Simulation summary

Compound & Space group & Case & Method & Remark & Result & observed \\
\hline
Mo$_{4}$S$_{4}$SeTe$_{3}$ & No. 6 & - & DFT-LDA & doubtful & conduction-band effective mass 0.70 m_0 & - \\
GeSi$_{3}$O$_{8}$ & No. 47 & at 5 GPa & DFT (PBEsol) & - & unit-cell edge length a 2.724 angstrom; b 5.963 angstrom; c-axis length 5.989 angstrom; crystal density 4.862 g/cm³; average nearest-neighbor distance ⟨d$_{NN}$⟩ 1.778 angstrom; minimum distance from Ge to its nearest neighbors 1.830 angstrom & - \\
FeIn$_{2}$RbF$_{10}$ & No. 51 & - & r2SCAN meta-GGA & - & maximum local spin moment 4.290 μ_B & - \\
beta-dimolybdenum nitride & - & -0.5% biaxial strain in the (001) plane & DFT (PBEsol) & - & out-of-plane strain ε$_{⊥}$ for the (001) orientation 0.516 % & - \\
AlGaN$_{2}$ & No. 156 & -1% biaxial strain in the (0001) plane & DFT (PBE) & doubtful: it includes the strain energy of another functional's geometry & E$_{strain}$ 7.613 meV atom⁻¹ & - \\
Cu$_{2}$Ir & No. 139 & - & AM05 & - & average volume per atom 12.4 Å3/atom & - \\
Nb$_{2}$ZnCdS$_{7}$ & No. 5 & - & DFT (PBEsol) & - & formation enthalpy -0.61 eV atom⁻¹ & - \\
1T-hafnium disulphide & - & +3% biaxial strain in the (0001) plane & PBE+D3(BJ) & without LO-TO splitting & highest phonon wavenumber at q = 0 (without LO–TO splitting) 318 cm^-1 & unstrained HfS2 (P-3m1): highest zone-centre phonon = 338 cm⁻¹ (Raman at room temperature) \\
In$_{2}$Te$_{5}$ (diindium pentatelluride) & No. 87 & - & HSE06@PBE & - & calculated band gap 1.64 eV & - \\
In2NSb & P-4m2 & - & DFT-LDA & - & formation enthalpy 0.08 eV atom⁻¹ & - \\
NiIr$_{2}$TiSi$_{4}$ & No. 6 & - & PET-OMat-S (machine-learned potential) & - & shear modulus (VRH average) 19.24 GPa; Hill-averaged Young's modulus 55.14 GPa; VRH Poisson's ratio 0.433; longitudinal sound speed in the polycrystalline material 4.283 km s⁻¹; transverse sound velocity v$_{t}$ of the polycrystalline aggregate 1.473 km s⁻¹; Debye characteristic temperature from elastic data 206.3 K & - \\
Sn3GeO8 & P2 & +2% uniaxial strain along [010] & DFT (PBEsol) & doubtful & hole conductivity effective mass (directional harmonic mean) 2.756 m_0 & - \\
NiMo2 & Fm-3m & - & r2SCAN meta-GGA & - & mean density of states in a window of roughly ±0.2 eV centred on E$_{F}$ 1.212 states/eV per atom; average Fermi velocity 3.659 10⁵ m/s & - \\
double perovskite TiLa$_{2}$MgO$_{6}$ & - & - & DFT (PBEsol) & - & calculated smallest valence-to-conduction band gap at the same k-point 3.200 eV & - \\
CoCdO$_{3}$ & No. 123 & at 4 GPa & DFT (PBEsol) & - & average volume per atom 10.0 Å3/atom & - \\
Ta$_{3}$Si$_{5}$ & No. 123 & at 15 GPa & r2SCAN meta-GGA & - & volume change -7.404 % & - \\
Nb$_{4}$TaP$_{5}$ & No. 187 & - & DFT (PBEsol) & - & crystal density 7.551 g/cm³; average nearest-neighbor distance ⟨d$_{NN}$⟩ 2.522 angstrom; unit-cell edge length a 3.289 angstrom; c-axis length 16.60 angstrom; ⟨d$_{NN}$⟩ (P site, 6-fold coordination) 2.523 angstrom & - \\
MoWS$_{4}$ & No. 187 & - & LDA (VWN) & - & calculated smallest valence-to-conduction band gap at the same k-point 1.550 eV & Mo0.5W0.5S2 (alloy, P63/mmc): smallest direct gap = 1.86 eV (300 K, A exciton transition energy, exciton binding not added) \\
InSc$_{2}$YN$_{4}$ & No. 25 & +1.6% biaxial strain in the (001) plane & SevenNet-0 (machine-learned potential) & - & average volume per atom 13.0 Å3/atom & - \\
PbZnLu$_{6}$C$_{2}$ & No. 123 & - & WC & doubtful: it includes the strain energy of another functional's geometry & formation enthalpy -0.50 eV atom⁻¹ & - \\
Nb$_{3}$Ti$_{2}$N$_{5}$ & No. 187 & +0.8% biaxial strain in the (0001) plane & DFT-LDA & - & average volume per atom 10.2 Å3/atom & - \\
AuAg$_{2}$ & No. 194 & at 6 GPa & DFT (PBEsol) & doubtful & crystal density 13.91 g/cm³ & - \\
BaSrTi$_{2}$O$_{6}$ (BST50) & No. 123 & at 6 GPa & DFT (PBE) & doubtful & hole conductivity effective mass (directional harmonic mean) 1.139 m_0 & - \\
TiSiO4 & Cmmm & - & DFT (PBEsol) & - & shear modulus (VRH average) 149.7 GPa; Hill-averaged Young's modulus 375.9 GPa & - \\